{"compound": "AlSiO3", "space_group": "P-31m", "method": "hybrid DFT (HSE06)", "cell volume per atom [Å³/atom]": 10.7}
{"compound": "cesium technetium oxide Cs3TcO4", "space_group": "I-42m, No. 121", "method": "hybrid DFT (HSE06)", "cell volume per atom [Å³/atom]": 24.8}
{"compound": "intermetallic Ru4Ni", "space_group": "Immm, No. 71", "method": "r2SCAN+rVV10", "cell volume per atom [Å³/atom]": 12.9}
{"compound": "Zn2SnGeO6", "space_group": "R3, No. 146", "method": "rigid-ion Morse (force field)", "cell volume per atom [Å³/atom]": 10.2}
{"compound": "SnS2", "space_group": "Fd-3m", "method": "DFT (PBEsol)", "cell volume per atom [Å³/atom]": 23.1}
{"compound": "fcc gold", "method": "DFT (PBEsol)", "cell volume per atom [Å³/atom]": 17.0, "experiment": "volume = 16.88 Å³/atom (293 K, diffraction)"}
{"compound": "AuSbTe", "space_group": "C2/c", "method": "DFT (r2SCAN)", "cell volume per atom [Å³/atom]": 28.4}
{"compound": "Sr2Sn2ZnCdSb4", "space_group": "Cm, No. 8", "method": "DFT (PBEsol)", "cell volume per atom [Å³/atom]": 29.1}
{"compound": "copper bismuth telluride Cu3BiTe4", "space_group": "Fmm2, No. 42", "method": "DFT (r2SCAN)", "cell volume per atom [Å³/atom]": 28.6}
{"compound": "MoPt3Pd3", "space_group": "P63/m", "method": "DFT (r2SCAN)", "cell volume per atom [Å³/atom]": 15.0}
{"compound": "Mg2STe", "space_group": "P3m1, No. 156", "method": "PET-MAD-S 1.6 (machine-learned potential)", "cell volume per atom [Å³/atom]": 27.8}
{"compound": "BaLa3S4", "space_group": "Cmmm", "method": "DFT (PBEsol)", "cell volume per atom [Å³/atom]": 25.8}
{"compound": "potassium indium gallium sulfide K4InGa3S8", "space_group": "P1, No. 1", "method": "MACE-MPA-0 (machine-learned potential)", "cell volume per atom [Å³/atom]": 27.3}
{"compound": "V12Al3Sn", "space_group": "Fm-3", "method": "DFT (PBEsol)", "cell volume per atom [Å³/atom]": 13.8}
{"compound": "sodium lithium lead sulfide NaLiPb2S3", "space_group": "Cm, No. 8", "method": "DFT (r2SCAN)", "cell volume per atom [Å³/atom]": 26.1}
{"compound": "SiN (silicon mononitride)", "space_group": "Pnnm, No. 58", "method": "DFT (PBEsol)", "cell volume per atom [Å³/atom]": 12.6}